Simulation summary

compound, symmetry, system, method, remark, result, experimental value
Cu2NiSnO4 (copper nickel tin oxide), P2/m, -, vdW-DF-cx, -, largest spin moment on one atom 1.518 μB, -
Pt5Pd3, R-3m, -, PET-MAD-S 1.6 (machine-learned potential), -, formation energy -0.1 eV/atom, -
Na2YBiTe4, P2/m, -, mTASK, -, hole mass (harmonic mean over directions) 0.443 m_e, -
AgTl3As2Se2, P-4m2, -, DFT (r2SCAN), -, formation energy -0.1 eV/atom, -
InSnSb (indium tin antimonide), F-43m, -, PET-OMat-S (machine-learned potential), -, volume 32 Å³/atom, -
In3Cr2NiO6 (indium chromium nickel oxide), C2/m, -, r2SCAN+rVV10, not the ground state, magnetic moment 0.6 μB/atom, -
MoGeO2, C2/m, -, rVV10, -, bulk modulus 132 GPa, -
SrInP (strontium indium phosphide), P3m1, -, DFT (PBEsol), -, bulk modulus 42 GPa, -
Zr3AlCN, P-3m1, -, DFT (PBEsol), -, volume 15 Å³/atom, -
AgZr4InC2, P-6m2, -, PET-MAD-S 1.6 (machine-learned potential), -, shear modulus (Hill average) 53.79 GPa; Young's modulus (Hill average) 138.6 GPa; elastic constant C11 214.9 GPa; elastic constant C12 61.24 GPa; elastic constant C13 59.10 GPa; elastic constant C33 193.0 GPa, -
scheelite-type HfSiO4, I4_1/a, biaxially strained by -2.4% in the (110) plane, MACE-MPA-0 (machine-learned potential), -, "energy relative to the unstrained cell 14.38 meV/atom; mean in-plane stress, positive in tension -9.880 GPa", -
TaPtSe3Te, Cm, -2.4% biaxial strain in the (100) plane, r2SCAN+D3(BJ), -, volume 23 Å³/atom, -
Hf2SnS2Se4, P3m1, -, MS1, -, hole mass (harmonic mean over directions) 0.286 m_e, -
Hf2PtNiGe2, R3m, on the lattice of Ti2PtNiGe2, CAM-B3LYP, without LO-TO splitting, highest zone-center phonon 303 cm-1, -
InB3P2Sb2, C2, -, hybrid DFT (HSE06), -, volume 18 Å³/atom, -
rhombohedral Sb, -, biaxially strained by +3% in the (10-10) plane, HSE12s, -, "density of states within about 0.2 eV of the Fermi level 0.059 states/eV per atom; energy relative to the unstrained cell 10.26 meV/atom; mean in-plane stress, positive in tension 1.694 GPa", -
SrRu2GeAs, I4mm, -, DFT (r2SCAN), without LO-TO splitting, highest zone-center phonon 278 cm-1, -
Ti3Ta2NbW3Al3, Imm2, -, SevenNet-0 (machine-learned potential), -, transverse speed of sound in a polycrystal 1.298 km/s; elastic Debye temperature 172.9 K, -
In4NPAs2, I-4, -, hybrid DFT (HSE06), doubtful: the gap is so narrow that the bands may be inverted, electron effective mass 0.03 m_e, -
intermetallic ScPd2In2, P-3m1, -, DFT (PBEsol), -, "elastic constant C33 240.2 GPa; elastic constant C44 38.77 GPa; Drude plasma energy (mean over directions) 4.656 eV; Drude plasma energy (in the basal plane) 4.085 eV; Drude plasma energy (along c) 5.628 eV; resistivity times mean free path, ρλ (mean over directions) 16.53 10⁻¹⁶ Ω m²", -
Au2Ga2Te3Se, C2, -, DFT (PBEsol), -, lowest optical phonon at the zone centre (negative if imaginary) 14.85 cm⁻¹, -
ZrTaSi2 (zirconium tantalum silicide), Pmc2_1, -, DFT (LDA), -, formation energy -0.7 eV/atom, -
Ru4Al3In9, P1, -, PET-OMAD-S (machine-learned potential), -, formation energy -0.2 eV/atom, -
WN2, P-6m2, -, r2SCAN+rVV10+SOC, -, volume 9 Å³/atom, WN2 (R-3m): volume 13.18 Å³/atom (diffraction)